Calculated properties

In the lab, unstrained MgTiO3 (R-3) shows a band gap of 3.7 eV (298 K).
Task: estimate the DD-r²SCANH result for LiNbO3-type magnesium titanate ((10-10) plane strained biaxially by +1%).
Answer: calculated VBM–CBM gap 5.83 eV

Task: estimate the hybrid DFT (HSE06) result for In2S2Te [R3m].
Answer: calculated VBM–CBM gap 0.00 eV

Q: What does QSGW give for rhombohedral TaLi7O6 [No. 146] (-2.4% strain applied along the [0001] axis)?
A: The calculated VBM–CBM gap is 8.13 eV.

Q: What does WC give for LaScIn2O6 [R-3]?
A: The calculated VBM–CBM gap is 2.87 eV.

Task: estimate the DFT-PBEsol result for AgZn2GaSe4 [I-42m] (-1.2% uniaxial strain along [110]).
Answer: calculated VBM–CBM gap 0.71 eV

Task: estimate the hybrid DFT (HSE06) result for ScGa2AlN4 [P-42m] (-2.4% biaxial strain in the (100) plane).
Answer: calculated VBM–CBM gap 3.91 eV

Q: What does DFT-PBEsol give for orthorhombic GaAgZr2 [No. 25]?
A: The calculated VBM–CBM gap is 0.00 eV.

Q: What does hybrid DFT (HSE06) give for monoclinic GaSc2Y3N6 [No. 12]?
A: The calculated VBM–CBM gap is 1.46 eV.

Task: estimate the DFT (r2SCAN) result for monoclinic PtNiAs4 [No. 14].
Answer: calculated VBM–CBM gap 0.00 eV

Q: What does DFT-PBEsol give for RhPt2Pd [P4/mmm]?
A: The calculated VBM–CBM gap is 0.00 eV.

Q: What does hybrid DFT (HSE06) give for tetragonal AlPd2Zr2Sb [No. 122]?
A: The calculated VBM–CBM gap is 0.83 eV.

Q: What does LAK give for monoclinic Sn2AgYS4 [No. 10] (uniaxial [001] strain of +2%, laterally clamped)?
A: The calculated VBM–CBM gap is 1.05 eV.

Task: estimate the ωB97X result for tetragonal ZrHfGe2O8 [No. 119] ((100) plane strained biaxially by +3%).
Answer: calculated VBM–CBM gap 11.00 eV

Q: What does hybrid DFT (HSE06) give for rhombohedral Sc4S [No. 166] (P = 2 GPa)?
A: The calculated VBM–CBM gap is 0.00 eV.

Q: What does HSE06+D3(BJ) give for 3R-MoS2 [R3m]?
A: The calculated VBM–CBM gap is 1.47 eV.

Q: What does DFT (r2SCAN) give for orthorhombic CaBaSe6 [No. 38]?
A: The calculated VBM–CBM gap is 0.28 eV.

Task: estimate the hybrid DFT (HSE06) result for LiCaSb [P4/nmm].
Answer: calculated VBM–CBM gap 1.46 eV

Task: estimate the vdW-DF-C09 result for Na2LiInBr2Cl4 [P1].
Answer: calculated VBM–CBM gap 3.19 eV

Task: estimate the TM result for trigonal AcF2I [No. 164] (-0.8% strain applied along the [1-100] axis).
Answer: calculated VBM–CBM gap 4.40 eV

Task: estimate the DD-PBE0 result for trigonal PtZr2S4Se2 [No. 156].
Answer: calculated VBM–CBM gap 0.80 eV

Q: What does DFT (r2SCAN) give for monoclinic SrGeNb2O8 [No. 12] ((001) plane strained biaxially by -2%)?
A: The calculated VBM–CBM gap is 4.41 eV.

Q: What does hybrid DFT (HSE06) give for Ba2SrZr3O9 [P3m1] (on the lattice of Ba2SrTi3O9)?
A: The calculated VBM–CBM gap is 5.12 eV.

Q: What does r²SCANh give for orthorhombic Al4GaN5 [No. 44] (-0.5% strain applied along the [100] axis)?
A: The calculated VBM–CBM gap is 4.39 eV.

In experiments on Ga0.2In0.8N (alloy, P63mc), the band gap is 0.98 eV (film, 10 K, photoluminescence).
Task: estimate the hybrid DFT (HSE06) result for orthorhombic In4GaN5 [No. 44].
Answer: calculated VBM–CBM gap 0.79 eV

Q: What does B1WC give for monoclinic RbBr2 [No. 12]?
A: The calculated VBM–CBM gap is 2.87 eV.

Task: estimate the rev-vdW-DF2 result for tetragonal ZnCdMg2O4 [No. 121] ((001) plane strained biaxially by +2.4%).
Answer: calculated VBM–CBM gap 1.41 eV

Task: estimate the hybrid DFT (HSE06) result for Mn2RuC6P6 [P-31m] (remark: not the ground state).
Answer: calculated VBM–CBM gap 0.71 eV

Q: What does hybrid DFT (HSE06) give for Lu2In [P63/mmc]?
A: The calculated VBM–CBM gap is 0.00 eV.

Task: estimate the HSE12s result for LuAlCO [P63mc] (on the lattice of ScAlCO).
Answer: calculated VBM–CBM gap 2.23 eV

Q: What does hybrid DFT (HSE06) give for monoclinic AgCuB2S2Se2 [No. 5] ((010) plane strained biaxially by +0.8%)?
A: The calculated VBM–CBM gap is 2.61 eV.

Task: estimate the LAK result for MgTaAu2 [P4/mmm] (on the lattice of MgTaIr2).
Answer: calculated VBM–CBM gap 0.00 eV

Q: What does LAK give for trigonal PdCo4Fe [No. 156]?
A: The calculated VBM–CBM gap is 0.00 eV.